MgLiRbF4 [#123], at 4 GPa | LDA (remark: doubtful) | hole effective mass (harmonic mean over directions) 2.286 m₀
WNbS2Se2 [#187], +2% biaxial strain in the (0001) plane, other dimensions held | PBE+D3(BJ) | computed band gap 0.00 eV
ordered W0.5Mo0.5S0.25Se1.75 [#6], +1.5% biaxial strain in the (001) plane | GFN1-xTB (tight binding) (remark: doubtful: it relaxed to a cell whose proportions differ from the given one's by over 8%) | volume per atom 19.6 Å^3/atom
Nb2AlScO8 [#21], +3.6% biaxial strain in the (010) plane, other dimensions held | GLLB-SC | computed band gap 4.08 eV
R8 Si [#148], +1% biaxial strain in the (0001) plane | spline MEAM (force field) (remark: doubtful: this method may have relaxed the cell to another structure than the given one) | volume per atom 17.2 Å^3/atom; vs experiment: unstrained Si (Fd-3m): volume 20.02 Å³/atom (diffraction)
Al7P4As3 [#160], R3m order with 14% unlike pairs | PET-OMAD-S (machine-learned potential) | volume per atom 21.5 Å^3/atom
SnS2 [#137] | PBE+D3(BJ) | ρ_calc 3.985 g/cc | average nearest-neighbor distance 2.431 Å | a 3.772 Å | lattice parameter c 10.71 Å | mean distance between the tin site and the 4 closest atoms 2.431 Å; vs experiment: SnS2 (hexagonal, P-3m1): density 4.51 g/cm³
Re4MgO8 [#166] | MS2 (remark: doubtful: it includes the strain energy of another functional's geometry) | ΔHf -1.38 eV/atom
ordered Zr0.5Ti0.5Se2, isolated sheet, -0.8% biaxial strain in its plane | PBE+SOC | WF 5.33 eV
CuPdCo [#156] | PBE | ρ_calc 9.774 g/cc | average nearest-neighbor distance 2.564 Å | a 2.656 Å | lattice parameter c 6.364 Å | mean distance between the copper site and the 12 closest atoms 2.634 Å
Al4In3P3As4 [#160] | PBE+D3(BJ) | volume per atom 24.2 Å^3/atom
delafossite CuInO2 [R-3m], +1.5% biaxial strain in the (0001) plane | PBE0 | computed smallest direct gap 3.094 eV
AgW3Ta [#8], +2% uniaxial strain along [001] | PBEsol (remark: doubtful: the average over energy may be far from the value at the Fermi level itself, and can even change the other way) | density of states within about 0.2 eV of the Fermi energy 0.640 states/eV per atom
HfN [#186], at 5 GPa | PET-MAD-S 1.6 (machine-learned potential) | volume per atom 14.3 Å^3/atom; vs experiment: HfN (Fm-3m) at ambient pressure: volume 11.53 Å³/atom (diffraction)
C15 Mo2Hf | PBE | density of states within about 0.2 eV of the Fermi energy 0.533 states/eV per atom
VNaS2 [#12] | r²SCAN (remark: doubtful: the cells may be in different spin or electronic states, so their differences needn't come from the stated change) | maximum local spin moment 1.743 μB
BiCdBaF [#129] | PBEsol | ρ_calc 7.626 g/cc | average nearest-neighbor distance 2.828 Å | a 4.633 Å | lattice parameter c 9.692 Å | mean distance between the bismuth site and the 4 closest atoms 2.978 Å
Ge2SbBiTe5 [#156] | rev-vdW-DF2 | computed band gap 0.41 eV
hexagonal GaInO3 [#194], +3% uniaxial strain along [0001] | r²SCAN+rVV10 | computed smallest direct gap 2.262 eV; vs experiment: unstrained GaInO3 (β-Ga2O3 type, C2/m): band gap 3.3 eV (approximate)
cubic elpasolite YKCs2F6 | LDA | computed band gap 6.82 eV
ordered KTa0.5Nb0.5O3 [#225] | LDA | computed band gap 1.75 eV; vs experiment: KTa0.5Nb0.5O3 (alloy): band gap 3.6 eV
GdLaO2S [#156], +3% uniaxial strain along [11-20] | PBE | volume per atom 18.8 Å^3/atom
RuZrSr2O6 [#12], -2.4% uniaxial strain along [001] | SevenNet-0 (machine-learned potential) | strain energy per atom 4.181 meV/atom | uniaxial stress (+ tensile, − compressive) -4.077 GPa
V3WO8 [#65] | r²SCAN | net magnetization 0.42 Bohr magnetons per atom
Ni2Na2Ge2O7 [#40] | PBE+U | ΔHf -1.83 eV/atom
TaVSiGe [#47] | PET-OMAD-S (machine-learned potential) | lowest zone-center optical phonon frequency (negative if imaginary) -107.5 1/cm
rock-salt YN [#225] | HSE06 | computed smallest direct gap 1.597 eV; vs experiment: smallest direct gap 1.45 eV (powder, optical absorption edge)
MoTe2, isolated sheet | PBE | lowest zone-center optical phonon frequency (negative if imaginary) 114.2 1/cm
strontiofluorite (SrF2), +1.5% biaxial strain in the (001) plane | GW (G₀W₀@PBE) | computed band gap 9.77 eV
B2 HgLu | RPBE | density of states within about 0.2 eV of the Fermi energy 0.669 states/eV per atom | average electron speed at the Fermi level 5.556 10⁵ m/s
cubic ZrBaO3 [#221], started as Pm-3m | PBE | static εr 66.7; vs experiment: static permittivity 43 (cubic perovskite)
Co4Pd2PtMn [#47] | PBE | volume per atom 13.1 Å^3/atom